Task: estimate the DD-r²SCANH with spin-orbit coupling result for O₁₅P₃ReSi₂ (P-1).
Answer: calculated band gap 5.7 eV

Task: estimate the r²SCAN, from the optical spectrum result for ordered Ta₀.₅Nb₀.₅B₂ (Pmmm) (wavelength: 1550, thickness: 10).
Answer: plasma energy of the free electrons 8.64 eV

Task: estimate the HSE06 hybrid DFT result for KLi₂S₄Ta (I-42m).
Answer: calculated band gap 3.5 eV

Q: What does an independent-particle absorption spectrum (r²SCAN+rVV10, shifted to HSE06's gap) give for Mg2ZnBN3 (P63/mmc)?
A: The birefringence at 589 nm is 0.147, the refractive index at 589 nm is 2.26 and the calculated height of the onset of absorption above the band gap is 0.01 eV.

Q: What does HSE06 hybrid DFT give for LuNbO₆Ti (Cm)?
A: The volume is 13 Å³/atom.

Task: estimate the HSE06 hybrid DFT result for F₃PbRb (R3c).
Answer: calculated least direct gap 5.65 eV

Q: What does a learned potential, which relaxed it where DFT didn't give for KCaBiIBr (P4/nmm)?
A: The volume, as a learned potential alone relaxes it is 34.00 Å³ per atom, the formation energy, as a learned potential alone relaxes it is -1.474 eV per atom and the energy above rivals, as a learned potential alone relaxes it is 92 meV per atom.

Task: estimate the r2SCAN meta-GGA result for B₂BeC₂ (Pmmn).
Answer: net moment 0.0 μB/atom

Q: What does r2SCAN meta-GGA give for As₂CaNi₂ (I4/mmm)?
A: The mean ε2 of the transitions between bands from 800 to 2500 nm is 17.6, the mean absorption of a small sphere in water from 700 to 1350 nm is 8.3 μm² per μm³ and the mean absorption of a small sphere in water from 400 to 700 nm is 23.5 μm² per μm³.

Task: estimate the DFT (PBEsol) result for Bi₂NaTe₂Y₃ (R-3m).
Answer: volume 31 Å³/atom

Q: What does r2SCAN meta-GGA give for GeNiTa (Pnma)?
A: The energy of formation is -0.5 eV/atom.

Task: estimate the r2SCAN meta-GGA result for BaAg6As2 (P4/mmm).
Answer: density 8.21 g/cm³, energy above competing phases 25 meV/atom, cohesive energy 3.08 eV/atom and states at Fermi level 0.27 per eV per atom

Q: What does r2SCAN meta-GGA give for AsLi₇Na₁₃ (P4/mmm)?
A: The density is 1.11 g/cm³, the cohesive energy is 1.43 eV/atom and the states at Fermi level is 0.393 per eV per atom.

Q: What does r2SCAN meta-GGA give for AsCaFGa (R-3m)?
A: The energy of formation is -2.1 eV/atom.

Q: What does HSE06 hybrid DFT give for 2H-MoTe₂?
A: The calculated least direct gap is 1.49 eV.
Experimentally, it has a smallest direct gap of 1.06 eV (spectroscopic ellipsometry).

Q: What does r²SCAN+rVV10 give for H₆K₂NiTi (P-3m1)?
A: The energy of formation is -0.2 eV/atom.

Task: estimate the r²SCAN, from the optical spectrum result for CaCd₂Mg (Fm-3m).
Answer: plasma energy of the free electrons 6.13 eV

Q: What does HSE06, on the structure from r²SCAN, of the electrons alone, at long wavelengths give for O₁₂Rb₄Re₂W (C2)?
A: The refractive index in HSE06 is 1.544 and the birefringence in HSE06 is 0.005.

Task: estimate the r2SCAN meta-GGA result for CuTi₂ (I4/mmm).
Answer: resistivity at 300 K of a square wire 8 nm wide in r2SCAN 44.8 μΩ cm

Task: estimate the r2SCAN meta-GGA result for AlAuZr (Pnma).
Answer: spin polarisation of the current, negative for the minority spin 12 %, lowest plasma frequency of any direction 2.78 eV, highest plasma frequency of any direction 3.58 eV, resistivity times mean free path 20.8 10⁻¹⁶ Ω m², resistivity times mean free path, along the best axis 16.5 10⁻¹⁶ Ω m² and resistivity times mean free path, along the worst axis 25.2 10⁻¹⁶ Ω m²

Task: estimate the DD-r²SCANH with spin-orbit coupling result for Cs2WO4 (Pnma).
Answer: excess of the least direct gap over the band gap by DD-r2SCANH 0.00 eV

Q: What does r²SCAN, for the best-conducting or the mean polarisation give for MgAl (P4/mmm)?
A: The energy of the lowest plasmon for the best-conducting or the mean polarisation is 13.50 eV.

Q: What does DD-r²SCANH give for Ca₂O₈Ti₃ (C2/m)?
A: The excess of the least direct gap over the band gap by DD-r2SCANH is 0.21 eV.

Q: What does r2SCAN meta-GGA give for NOSnTh₂ (I-4m2)?
A: The phonon-limited resistivity at 300 K along the best direction in r2SCAN is 30.43 μΩ cm, the ratio of the highest to the lowest resistivity by direction in r2SCAN is 78.87, the phonon-limited resistivity at 77 K by Ziman's formula in r2SCAN is 10.57 μΩ cm, the rise of the phonon-limited resistivity with temperature at 300 K in r2SCAN is 0.34 % per K, the Drude lifetime of the electrons at 300 K in r2SCAN is 6.8 fs and the plasma energy in r2SCAN is 4.00 eV.